First-principles data

formula & symmetry & case & theory & cell volume per atom [Å³/atom] & experiment \\
\hline
ordered In$_{0.75}$Ga$_{0.25}$As & Amm2, orthorhombic & - & PET-OMAD-S (machine-learned potential) & 28.4 & - \\
beta-Li$_3$N & - & - & HSE06 hybrid DFT & 8.3 & Li3N (P6/mmm): volume = 11.36 Å³/atom (diffraction) \\
ordered Sn$_{0.5}$Ge$_{0.5}$S$_2$ & I$\bar{4}$, tetragonal & +1.5% (100) biaxial strain & sX-LDA & 24.9 & - \\
CuC$_4$N$_2$H$_4$Cl$_2$ & C2/m, monoclinic & 6 GPa & vdW-DF & 10.5 & CuC4N2H4Cl2 (C2/m) at ambient pressure: volume = 11.75 Å³/atom (295 K, diffraction) \\
TaZrN$_2$ & P$\bar{6}$2m, hexagonal & - & DFT (PBEsol) & 11.3 & - \\
BaPt$_3$ & R$\bar{3}$m, rhombohedral & -4.5% strain applied along the [11$\bar{2}$0] axis & BEEF-vdW & 24.7 & - \\
rhombohedral LaAlO$_3$ & R$\bar{3}$c, rhombohedral & +2% strain applied along the [11$\bar{2}$0] axis & DFT (PBEsol) & 10.9 & unstrained LaAlO3 (R-3c): volume = 11.05 Å³/atom (diffraction) \\
CsRbPdH$_4$ & P$\bar{4}$n2, tetragonal & - & MACE-MPA-0 (machine-learned potential) & 23.2 & - \\
InAlTe$_3$ & Cc, monoclinic & - & HSE06 hybrid DFT & 34.9 & - \\
CaAg$_2$ & Imma, orthorhombic & - & DFT-LDA & 21.5 & volume = 23.05 Å³/atom (diffraction) \\
CrB-type NbB & Cmcm, orthorhombic & +0.8% (001) biaxial strain & OFR2 & 11.4 & unstrained NbB (Cmcm): volume = 11.39 Å³/atom (diffraction) \\
TiGeO$_4$ & I4$_1$/a, tetragonal & - & SevenNet-0 (machine-learned potential) & 9.9 & - \\